Calculated properties

## BrLaO (space group P4/nmm), at 1 GPa
WC results
computed electronic band gap: 3.61 eV
measured: BrLaO (P4/nmm) at ambient pressure: optical gap = 5.35 eV (powder, diffuse reflectance edge)

## Au3Ba2Pb (space group Pmm2), lattice parameters set to Ba2Au3Ge values
DFT-HSE06 results
computed electronic band gap: 0.00 eV

## CaHgF4 (space group P4/mmm), 1 + 1 superlattice
DFT (LDA) results
computed electronic band gap: 2.51 eV

## Au9InSb2 (space group P-3m1)
r2SCAN+rVV10 results
computed electronic band gap: 0.00 eV

## Cs2NaIrF6 (space group Fm-3m)
DD-r2SCANH results
computed electronic band gap: 7.32 eV

## ordered Ge0.5Si0.5C (space group R3m), +3.6% shear deformation between [1-100] and [0001]
PBEsol0 results
computed electronic band gap: 1.42 eV

## Cs2PbSe2O8 (space group R-3m)
DD-RSH-CAM results
computed electronic band gap: 7.15 eV

## InS (space group R-3m)
PBE0 results
computed electronic band gap: 2.22 eV
measured: InS (orthorhombic, Pnnm): band gap = 1.9 eV

## FeNiAs (space group P-62m)
PBEsol+DMFT results
remark: not the ground state
computed electronic band gap: 0.00 eV

## ordered GaAlTe0.5S1.5Se (space group P1)
DFT-HSE06 results
computed electronic band gap: 2.79 eV

## AlGaS2Se (space group Cm)
vdW-DF2 results
computed electronic band gap: 0.55 eV

## BrMgS2Sb (space group C2/m)
r2SCAN0 results
computed electronic band gap: 3.40 eV

## CN2Zn (space group C2/m)
GLLB-SC results
computed electronic band gap: 3.55 eV
measured: CN2Zn (I-42d): band gap = 4.32 eV (indirect gap)

## RaMgPH (space group P3m1), +1% biaxial strain in the (0001) plane, other dimensions held
HSEsol results
computed electronic band gap: 2.56 eV

## GePd (space group P213), at 15 GPa
DFT-HSE06 results
computed electronic band gap: 0.00 eV

## CoNiTe4 (space group P2/m)
r2SCAN+rVV10 results
computed electronic band gap: 0.00 eV

## AlF6Sr (space group Fm-3m), +3.6% isotropic strain within the (001) plane
OFR2 results
computed electronic band gap: 0.00 eV

## Au2O2Sr (space group I41/amd)
r2SCAN+D3(BJ)-ATM results
computed electronic band gap: 1.74 eV

## NaS2Y (space group I41/amd)
DSH results
computed electronic band gap: 3.73 eV
measured: NaS2Y (R-3m): band gap = 4.01 eV (doped, band edge in photoluminescence excitation)

## CaV2O6 (space group C2/m), -3% biaxial strain in the (001) plane
DFT-r2SCAN results
computed electronic band gap: 3.29 eV

## GeHf2S4Se2 (space group Cm)
DFT (LDA) results
remark: doubtful: the gap is so narrow that the bands may be crossed or inverted
computed electronic band gap: 0.04 eV

## BrCsHgI2 (space group P21/m)
PBEsol+D3 results
computed electronic band gap: 2.06 eV

## ordered Ba0.5Sr0.5MoO4 (space group Pm), +1.6% biaxial (100) strain at constant perpendicular cell length
DSH results
computed electronic band gap: 7.64 eV
measured: Ba0.5Sr0.5MoO4 (alloy, I41/a): band gap = 4.71 eV (nanostructure, UV-visible absorption)

## Ge4SiSn7 (space group P3m1), +1.6% isotropic strain within the (0001) plane
v2-sregTM results
computed electronic band gap: 0.00 eV

## delta′-NNb (space group P63/mmc), +1% isotropic strain within the (11-20) plane
DFT-HSE06 results
computed electronic band gap: 0.00 eV
measured: unstrained NNb (phase not stated): band gap = 0 eV (a metal, no gap)

## W2Co3Al (space group Cmmm), -1.2% biaxial strain in the (001) plane
TM results
computed electronic band gap: 0.00 eV

## Co2GaY3 (space group P4/mmm), -0.75% isotropic strain within the (001) plane
DFT-HSE06 results
computed electronic band gap: 0.00 eV

## AlNSiTi (space group P63mc)
DFT (LDA) results
computed electronic band gap: 0.00 eV

## Ti2Pt2PbSi (space group R3m), on the lattice of Ti2Pt2GeSi
DFT-HSE06 results
computed electronic band gap: 1.32 eV

## PdCo8 (space group I4/mmm), +3% biaxial strain in the (001) plane
DFT-HSE06 results
remark: doubtful: it relaxed to a cell whose proportions differ from the given one's by over 8%
computed electronic band gap: 0.00 eV

## ordered Ga1.5Al1.5BAs4 (space group R3m), lattice parameters set to Ga3Al3B2P8 values
DFT-HSE06 results
computed electronic band gap: 1.03 eV

## LaYAg2 (space group Fm-3m)
DFT-r2SCAN results
computed electronic band gap: 0.00 eV